Simulation summary

Q: What does rVV10 give for AgGeSeS₂ (space group C2/m) (biaxially strained by -1.5% in the (001) plane)?
A: The lowest zone-centre optic mode frequency (negative when imaginary) is 25.99 cm-1.

Q: What does GGA-PBEsol give for V₂WTi (space group Fm3̄m) (at 3 GPa)?
A: The lowest zone-centre optic mode frequency (negative when imaginary) is 188.3 cm-1.

Task: estimate the r²SCAN result for TiRh₂Al₃ (space group P4/mmm) (biaxially strained by -0.75% in the (001) plane).
Answer: a 2.924 Å, lattice constant c 9.913 Å, ρ 6.556 g/cm³, average nearest-neighbor distance ⟨d_NN⟩ 2.608 Å, minimum first-shell distance around Ti 2.820 Å and first-shell Ti bond distance (max.) 2.924 Å

Task: estimate the WC result for ScZrBi (space group I4/mmm).
Answer: volume per atom 23.7 Å³/atom

Q: What does RPA@r2SCAN give for LaIr (space group P6₃/mmc) (remark: doubtful: it includes the strain energy of another functional's geometry)?
A: The enthalpy of formation is -0.59 eV/atom.

Q: What does r2SCAN+D4 give for rock-salt strontium oxide (space group Fm3̄m)?
A: The volume per atom is 17.1 Å³/atom.
Measurements on SrO (Fm-3m) find a volume of 17.19 Å³/atom (298 K, diffraction).

Task: estimate the r2SCAN+rVV10 result for chalcopyrite silver indium telluride (remark: doubtful: it includes the strain energy of another functional's geometry).
Answer: enthalpy of formation -0.33 eV/atom
In experiments on it, the formation enthalpy is -123 kJ/mol.

Q: What does r²SCAN give for HfNiGe (space group P6₃mc)?
A: The volume per atom is 15.5 Å³/atom.

Q: What does PET-OMAD-S (machine-learned potential) give for TaTiAu₈ (space group Cmmm)?
A: The enthalpy of formation is -0.15 eV/atom.

Q: What does optB88-vdW give for Ti4Si3Ge (space group Cmmm) (remark: doubtful: it includes the strain energy of another functional's geometry)?
A: The enthalpy of formation is -0.45 eV/atom.

Q: What does vdW-DF-cx give for RbBrF₂ (space group R3̄m) (biaxially strained by -0.75% in the (0001) plane) (remark: without LO-TO splitting)?
A: The highest-frequency Γ mode without LO–TO splitting is 456 cm-1.

Q: What does LDA give for Ga₂PSb (space group R3m) (uniaxial strain ε = -1.2% along [0001])?
A: The DOS within ~0.2 eV of E_F is 0.043 states/eV per atom.

Q: What does DD-PBE0 give for alpha-platinum dioxide (space group P3̄m1)?
A: The theoretical energy band gap is 2.72 eV.
Experiment gives PtO2 (P-3m1) a band gap of 1.3 eV (film, optical).

Q: What does MACE-MPA-0 (machine-learned potential) give for SrCdOSe (space group P6₃mc) (remark: without LO-TO splitting)?
A: The highest-frequency Γ mode without LO–TO splitting is 495 cm-1.

Q: What does rev-vdW-DF2 give for LaTaAs₂ (space group R3̄m)?
A: The DOS within ~0.2 eV of E_F is 0.402 states/eV per atom and the mean Fermi speed is 4.326 10⁵ m/s.

Task: estimate the vdW-DF-cx result for VPt₃ (space group Pm3̄m) (uniaxial strain ε = +2% along [111]) (remark: doubtful).
Answer: magnetization M 0.31 μB/atom
Experimentally, unstrained VPt3 (Cu3Au type, Pm-3m) has a saturation moment per atom of 0.0253 μB (atomically ordered).

Q: What does GGA-PBEsol give for Ti (space group P6/mmm)?
A: The volume per atom is 16.5 Å³/atom.
Measurements on Ti (P63/mmc) find a volume of 17.66 Å³/atom (diffraction).

Task: estimate the WC result for BaPbTe₂ (space group R3̄m) (with the lattice vectors of SrPbTe₂).
Answer: theoretical direct band gap 1.508 eV

Task: estimate the HSE result for Sn₂Mg₂S₃Se (space group Pmm2).
Answer: lowest zone-centre optic mode frequency (negative when imaginary) -87.13 cm-1

Q: What does PET-OMat-S (machine-learned potential) give for omega-phase zirconium (remark: without LO-TO splitting)?
A: The highest-frequency Γ mode without LO–TO splitting is 141 cm-1.

Q: What does r²SCAN give for La₃YS₄ (space group Cmmm)?
A: The theoretical energy band gap is 0.00 eV.

Q: What does LDA give for Al₅P₄As (space group I4̄)?
A: The enthalpy of formation is -0.58 eV/atom.

Q: What does GGA-PBEsol give for CaIn₂Sn₂ (space group P3̄m1)?
A: The ρ_ph(300 K) in the ab plane is 34.30 micro-ohm cm, the phonon contribution to the c-axis resistivity at 300 K is 71.86 micro-ohm cm, the λ_ep is 0.449 and the 300 K electron mean free path is 7.777 nm.

Q: What does r²SCAN give for Mg₂La₂Pd (space group I4/mmm) (biaxially strained by +1.5% in the (001) plane)?
A: The volume per atom is 27.8 Å³/atom.

Q: What does HSE give for K₂S₂O₅ (space group P2₁/m)?
A: The a is 6.995 Å, the unit cell dimension b is 6.194 Å, the lattice constant c is 7.719 Å, the ρ is 2.248 g/cm³, the average nearest-neighbor distance ⟨d_NN⟩ is 1.764 Å and the lattice angle β of the conventional cell is 100.9 degrees.
When K2S2O5 (P21/m) is measured, a = 6.921, b = 6.16, c = 7.537 Å (single crystal, 298 K, single-crystal X-ray diffraction, on the paper's own axes) and the density is 2.34 g/cm³ (K0_1 type).

Task: estimate the DSH result for Ba₂HgO₂Br₂ (space group C2/m).
Answer: theoretical direct band gap 6.436 eV

Q: What does rev-vdW-DF2 give for trigonal selenium (at 4 GPa)?
A: The volume per atom is 22.5 Å³/atom.
In the lab, Se (P3121) at ambient pressure shows a volume of 27.26 Å³/atom (diffraction).

Task: estimate the HSE result for Ti₃ZnAl₂ (space group Cmmm).
Answer: θ_D^el 477.7 K

Task: estimate the MACE-MPA-0 (machine-learned potential) result for Ru₂IrAg (space group Pmmm).
Answer: lowest zone-centre optic mode frequency (negative when imaginary) 91.10 cm-1

Q: What does GGA-PBEsol give for LaNiO2 (space group P4/mmm) (-1% biaxial strain in the (100) plane)?
A: The DOS within ~0.2 eV of E_F is 0.317 states/eV per atom, the mean Fermi speed is 4.859 10⁵ m/s, the maximum site-projected spin moment is 0.000 μ_B, the E(ε) − E(0) is 2.380 meV per atom and the mean biaxial stress (tension positive) is -3.080 GPa.

Q: What does LDA give for LiInTe2 (space group P-3m1) (+1.5% uniaxial strain along [11-20], other dimensions held)?
A: The E(ε) − E(0) is 1.047 meV per atom and the uniaxial normal stress (compression negative) is 1.067 GPa.

Q: What does PET-OMat-S (machine-learned potential) give for Al₂B₂P₃As (space group P3m1) (remark: without LO-TO splitting)?
A: The highest-frequency Γ mode without LO–TO splitting is 711 cm-1.